DFT results

Formula	Symmetry	Theory	Remark	Bulk modulus B0 [GPa]	observed
barium titanium tin oxide Ba3Ti2SnO9	Pmm2, no. 25	rigid-ion Morse (force field)	doubtful	159	-
Ni-Ag-Bi compound Ni3AgBi	P-6m2, no. 187	MACE-MPA-0 (machine-learned potential)	-	94	-
GeSc2Te4	Cccm, no. 66	SevenNet-0 (machine-learned potential)	-	39	-
Ti2V2Si3Ge	Pmmm, no. 47	PET-OMat-S (machine-learned potential)	-	142	-
ZrWGe2Si2	Amm2, no. 38	PET-OMat-S (machine-learned potential)	-	136	-
NbAsI	Cm, no. 8	PET-OMat-S (machine-learned potential)	-	27	-
half-Heusler yttrium platinum bismuthide	-	r2SCAN	-	97	-
ordered Sn0.25Si0.25Ge0.5	P-4m2, no. 115	SevenNet-l3i5 (machine-learned potential)	-	66	-
Fe-Co compound Fe7Co	C2/m, no. 12	EAM (force field)	-	175	-
ordered Hf0.5Zr0.5N	P4/mmm, no. 123	PBE	-	258	-
germanium monotelluride	P6_3/mmc, no. 194	PBE	-	47	GeTe (R3m): bulk modulus = 36.7 GPa (resonant ultrasound spectroscopy at room temperature)
β′-AgZn	-	PET-OMAD-S (machine-learned potential)	-	107	-